{"compound": "thoreaulite (Ta2SnO6)", "system": "vanadium incorporated on the Ta sublattice, 12.5% V", "method": "GW (G0W0@r2SCAN)", "calculated largest energy gap near the Fermi level [eV]": 2.853, "calculated HOMO-LUMO gap [eV]": 2.853}
{"compound": "layered LiRhO2", "system": "Na_Li center, 1 in 13", "method": "DFT-PBEsol", "calculated largest energy gap near the Fermi level [eV]": 1.347, "calculated HOMO-LUMO gap [eV]": 1.347}
{"compound": "YAlO3", "space_group": "Pnma", "method": "r2SCAN+rVV10", "calculated largest energy gap near the Fermi level [eV]": 6.242, "calculated HOMO-LUMO gap [eV]": 6.242}
{"compound": "SbAsS3", "space_group": "Pnma", "system": "Cl_S center (2-fold site), 1 in 24", "method": "PBEsol+D3", "calculated largest energy gap near the Fermi level [eV]": 0.826, "calculated HOMO-LUMO gap [eV]": 0.000, "expt.": "SbAsS3 (amorphous): optical gap = 1.93 eV (film, 298 K, indirect allowed Tauc fit, as-prepared, optical transmission)"}
{"compound": "Cu2FeSiS4", "space_group": "Pmn21", "system": "In substituting for Si, 1 in 4", "method": "DFT-HSE06", "calculated largest energy gap near the Fermi level [eV]": 1.820, "calculated HOMO-LUMO gap [eV]": 0.000, "total spin magnetic moment of the cell [Bohr magnetons]": 15, "largest local magnetic moment (spin contribution) [Bohr magnetons]": 3.502}
{"compound": "Ti2Ni2AlBi", "space_group": "I-42d", "system": "Ta_Ti center, 1 in 8", "method": "r2SCAN+rVV10", "calculated largest energy gap near the Fermi level [eV]": 0.633, "calculated HOMO-LUMO gap [eV]": 0.000}
{"compound": "AgFeI4", "space_group": "I-4", "method": "DFT-HSE06", "remark": "not the ground state; doubtful", "calculated largest energy gap near the Fermi level [eV]": 1.688, "calculated HOMO-LUMO gap [eV]": 1.688}
{"compound": "Sn3Si3N8", "space_group": "P-6", "system": "Bi substituting for Si, 1 in 6", "method": "DFT-HSE06", "remark": "doubtful", "calculated largest energy gap near the Fermi level [eV]": 0.921, "total spin magnetic moment of the cell [Bohr magnetons]": 0.000, "largest local magnetic moment (spin contribution) [Bohr magnetons]": 0.000}
{"compound": "ordered In0.625Ga0.375P", "space_group": "Cm", "system": "Se_P center (site 5 of 8), 1 in 24", "method": "HLE16", "calculated largest energy gap near the Fermi level [eV]": 0.832, "calculated HOMO-LUMO gap [eV]": 0.000}
{"compound": "Na3TeH", "space_group": "P63/mmc", "system": "Se substituting for Te, 1 in 6", "method": "DFT-r2SCAN", "calculated largest energy gap near the Fermi level [eV]": 3.219, "calculated HOMO-LUMO gap [eV]": 3.219}
{"compound": "Ga3AlAs3Sb", "space_group": "R3m", "method": "HSE12s", "calculated largest energy gap near the Fermi level [eV]": 0.758, "calculated HOMO-LUMO gap [eV]": 0.758}
{"compound": "cotunnite-type SnCl2", "space_group": "Pnma", "system": "Bi_Sn center, 25% Bi", "method": "rev-vdW-DF2", "calculated largest energy gap near the Fermi level [eV]": 1.971, "calculated HOMO-LUMO gap [eV]": 0.000, "expt.": "undoped SnCl2 (Pnma): band gap = 3.9 eV"}
{"compound": "Ca5P8", "space_group": "C2/m", "method": "DFT-HSE06", "calculated largest energy gap near the Fermi level [eV]": 1.874, "calculated HOMO-LUMO gap [eV]": 1.874}
{"compound": "Cd4Zn2S3Te3", "space_group": "P3m1", "system": "neutral O interstitial, 36-atom cell", "method": "DFT-r2SCAN", "calculated largest energy gap near the Fermi level [eV]": 0.887, "calculated HOMO-LUMO gap [eV]": 0.887}
{"compound": "Na3BS3", "space_group": "C2/c", "system": "neutral Na vacancy (site 1 of 2), 28-atom cell", "method": "DFT-r2SCAN", "calculated largest energy gap near the Fermi level [eV]": 2.750, "calculated HOMO-LUMO gap [eV]": 0.000}
{"compound": "stannite Cu2ZnSiTe4", "space_group": "I-42m", "system": "Mo_Si center, 1 in 5", "method": "DFT-HSE06", "calculated largest energy gap near the Fermi level [eV]": 1.243, "calculated HOMO-LUMO gap [eV]": 1.243, "total spin magnetic moment of the cell [Bohr magnetons]": 2, "largest local magnetic moment (spin contribution) [Bohr magnetons]": 1.848, "expt.": "undoped Cu2ZnSiTe4 (stannite, I-42m): band gap = 1.47 eV (300 K, direct)"}
{"compound": "C3NH5Br", "system": "I_Br center in a sheet, 25% I", "method": "DFT-HSE06", "calculated largest energy gap near the Fermi level [eV]": 4.547, "calculated HOMO-LUMO gap [eV]": 4.547}
{"compound": "SiO2", "space_group": "P6322", "system": "Cr_Si center, 1 in 12", "method": "DD-RSH-CAM", "calculated largest energy gap near the Fermi level [eV]": 9.308, "calculated HOMO-LUMO gap [eV]": 9.308, "total spin magnetic moment of the cell [Bohr magnetons]": 2, "largest local magnetic moment (spin contribution) [Bohr magnetons]": 1.705, "expt.": "undoped SiO2 (quartz, P3121): band gap = 9.0 eV (approximate)"}
{"compound": "Ruddlesden–Popper Sr3Ti2O7", "system": "Mg_Ti center, 1 in 8", "method": "DFT-HSE06", "calculated largest energy gap near the Fermi level [eV]": 2.315, "calculated HOMO-LUMO gap [eV]": 1.053, "total spin magnetic moment of the cell [Bohr magnetons]": 2, "largest local magnetic moment (spin contribution) [Bohr magnetons]": 0.465, "expt.": "undoped Sr3Ti2O7 (I4/mmm): band gap = 3.44 eV (powder, 295 K, diffuse reflectance)"}
{"compound": "MgAu2F8", "space_group": "P21/c", "system": "Cl_F center (site 1 of 4), 1 in 32", "method": "DFT-HSE06", "remark": "doubtful: it relaxed to a cell whose proportions differ from the given one's by over 8%", "calculated largest energy gap near the Fermi level [eV]": 3.730, "calculated HOMO-LUMO gap [eV]": 3.730}
{"compound": "α-CuI2O6", "system": "N_O center (site 3 of 6), 1 in 24", "method": "r2SCAN+rVV10", "calculated largest energy gap near the Fermi level [eV]": 1.180, "calculated HOMO-LUMO gap [eV]": 0.986}
{"compound": "Pb6SnSe4Te3", "space_group": "Cm", "system": "Bi_Pb center (site 3 of 6), 1 in 18", "method": "DFT-HSE06", "calculated largest energy gap near the Fermi level [eV]": 0.498, "calculated HOMO-LUMO gap [eV]": 0.000}
{"compound": "Ti3Si5C8", "space_group": "Pm", "method": "r2SCAN+rVV10", "calculated largest energy gap near the Fermi level [eV]": 1.356, "calculated HOMO-LUMO gap [eV]": 1.356}
{"compound": "AlAsSe3", "space_group": "C2/m", "method": "DD-PBE0", "calculated largest energy gap near the Fermi level [eV]": 1.478, "calculated HOMO-LUMO gap [eV]": 1.478}